Calculated properties

compound  symmetry  system  method  result  lab value
rhombohedral CuGaAl  R-3m  -  PET-OMat-S (machine-learned potential)  Hill shear modulus 28.19 GPa; Hill-averaged Young's modulus 76.10 GPa; C11 131.7 GPa; C12 63.83 GPa; C13 59.53 GPa; C33 130.6 GPa  -
trigonal GeSi₃C₄  P3m1  at the lattice parameters of PbSi₃C₄  GFN1-xTB (tight binding)  Hill shear modulus 115.5 GPa; Hill-averaged Young's modulus 267.7 GPa; C11 305.0 GPa; C12 64.27 GPa; C13 32.13 GPa  -
tetragonal Al₃NAs₂  I-4m2  -  r2SCAN meta-GGA  Hill shear modulus 56.46 GPa; Hill-averaged Young's modulus 142.8 GPa; C11 195.0 GPa; C12 50.68 GPa; C13 74.52 GPa  -
cubic Sc₃BTl  Pm-3m  -  MACE-MPA-0 (machine-learned potential)  Hill shear modulus 42.52 GPa; Hill-averaged Young's modulus 103.5 GPa; C11 135.3 GPa; C12 24.01 GPa; C44 35.47 GPa; Voigt-Reuss-Hill Poisson ratio ν_VRH 0.218  -
SrHfO2F2  R3m  -  SevenNet-l3i5 (machine-learned potential)  Hill shear modulus 48.78 GPa; Hill-averaged Young's modulus 128.9 GPa; C11 182.1 GPa; C12 113.0 GPa; C13 81.61 GPa; C33 171.3 GPa  -
Ru2CoNiSi8  R3m  -  SevenNet-l3i5 (machine-learned potential)  Hill shear modulus 24.27 GPa; Hill-averaged Young's modulus 69.32 GPa; C11 173.9 GPa; C12 138.4 GPa; C13 154.5 GPa; C33 248.8 GPa  -
monoclinic InSc₄AlSb₆  Cm  -  PET-OMAD-S (machine-learned potential)  Hill shear modulus 5.99 GPa; Hill-averaged Young's modulus 17.21 GPa; Voigt-Reuss-Hill Poisson ratio ν_VRH 0.436; polycrystalline P-wave velocity 3.492 km/s; aggregate shear-wave velocity VS 1.177 km/s; θD from elastic constants 123.5 K  -
zinc-blende InP  F-43m  -  PBE+D3(BJ)  Hill shear modulus 31.00 GPa; Hill-averaged Young's modulus 80.24 GPa; relative energy vs. the wurtzite polymorph -6.74 meV atom⁻¹  shear modulus = 34.3 GPa (isotropic average of measured elastic constants), Young's modulus = 89 GPa